Calculated properties

* SiO₂ in I4₁/amd: DFT (PBEsol) volume 8.6 A^3/atom [experiment: SiO2 (P3221): volume 12.56 Å³/atom (diffraction)]
* GaBP2 in P-4m2, -1% biaxial strain in the (001) plane: PET-MAD-S 1.6 (machine-learned potential) volume 15.4 A^3/atom
* MoTaC2 in P-3m1: DFT (r2SCAN) volume 11.1 A^3/atom
* fcc Ir in Fm3̄m, +1.5% biaxial strain in the (001) plane: MEAM (force field) volume 14.4 A^3/atom [experiment: unstrained Ir (Fm-3m): volume 14.15 Å³/atom (diffraction)]
* AuLi₃ in Fm3̄m: DFT (PBEsol) volume 15.0 A^3/atom [experiment: volume 15.64 Å³/atom (diffraction)]
* AlBAs₂ in P3m1: DFT (PBE) volume 18.7 A^3/atom
* β-AlLi: PET-OMat-S (machine-learned potential) volume 15.9 A^3/atom
* PtLi in P6̄m2: PET-MAD-S 1.6 (machine-learned potential) volume 13.7 A^3/atom [experiment: volume 13.62 Å³/atom (diffraction)]
* 1T-PdTe₂, +2.4% biaxial strain in the (0001) plane: DFT (PBEsol) volume 24.4 A^3/atom [experiment: unstrained PdTe2 (P-3m1): volume 23.90 Å³/atom (113 K, diffraction)]
* AgZnSb in F4̄3m: PET-OMAD-S (machine-learned potential) volume 21.3 A^3/atom
* zinc blende CdTe in F4̄3m, +1.5% biaxial strain in the (111) plane: DFT (LDA) volume 33.7 A^3/atom [experiment: unstrained CdTe (F-43m): volume 34.01 Å³/atom (diffraction)]
* ordered Rb₀.₂₅K₀.₇₅F in Pm3̄m: DFT (PBEsol) volume 19.5 A^3/atom
* ZnKAs in P6₃/mmc: DFT (PBEsol) volume 25.8 A^3/atom [experiment: volume 26.43 Å³/atom (diffraction)]
* zinc blende ZnTe, -2.4% biaxial strain in the (001) plane: revPBE+D3(BJ) volume 27.2 A^3/atom [experiment: unstrained ZnTe (F-43m): volume 28.22 Å³/atom (diffraction)]
* Al₃NiAg in P3m1: DFT (PBEsol) volume 15.3 A^3/atom
* SnLiP in P4/nmm: DFT (r2SCAN) volume 22.2 A^3/atom
* Ir₃Ag in Pm3̄m: DFT (PBE) volume 15.1 A^3/atom
* ordered Sc₀.₅In₀.₅N in P4̄m2: PW91+SOC volume 15.3 A^3/atom
* MgAgAs-type SnNiHf: DFT (PBEsol) volume 18.3 A^3/atom [experiment: volume 18.76 Å³/atom (diffraction)]
* Ni3S2 in R32: DFT (LDA) volume 12.4 A^3/atom [experiment: volume 13.60 Å³/atom (diffraction)]
* ordered Cd₀.₅Hg₀.₅Se in P4̄m2: DFT (PBE) volume 30.2 A^3/atom
* TaP2 in C2/m: DFT (PBEsol) volume 15.6 A^3/atom
* cubic BaF2 in Fm-3m: DFT (PBEsol) (remark: doubtful) volume 19.2 A^3/atom [experiment: volume 19.86 Å³/atom (diffraction)]
* GaBNAs in P-6m2, +0.5% biaxial strain in the (0001) plane: PET-OMAD-S+D3(BJ) (machine-learned potential) volume 15.2 A^3/atom
* wurtzite ZnO in P63mc: WC volume 11.9 A^3/atom [experiment: volume 11.90 Å³/atom (298 K, diffraction)]
* cubic diamond (C), -0.8% biaxial strain in the (001) plane: DFT (PBE) volume 5.6 A^3/atom [experiment: unstrained C (Fd-3m): volume 5.67 Å³/atom (313 K, diffraction)]
* face-centered cubic Ti, +1.6% biaxial strain in the (111) plane: GFN1-xTB (tight binding) volume 18.7 A^3/atom [experiment: unstrained Ti (P63/mmc): volume 17.66 Å³/atom (diffraction)]
* CaCl₂ in Fm3̄m: PBE+D3(BJ) volume 24.6 A^3/atom [experiment: CaCl2 (Pnnm): volume 28.09 Å³/atom (diffraction)]
* CuRhO2 in C2/m: DFT (LDA) volume 11.3 A^3/atom [experiment: CuRhO2 (R-3m): volume 11.71 Å³/atom (diffraction)]
* zinc-blende BP in F-43m, -0.75% uniaxial strain along [111]: MACE-MPA-0 (machine-learned potential) volume 11.5 A^3/atom [experiment: unstrained BP (F-43m): volume 11.77 Å³/atom (diffraction)]
* wurtzite HgS in P6₃mc: DFT (PBE) volume 27.0 A^3/atom [experiment: HgS (F-43m): volume 25.05 Å³/atom (diffraction)]
* B2 RhAl in Pm-3m: DFT (LDA) volume 12.9 A^3/atom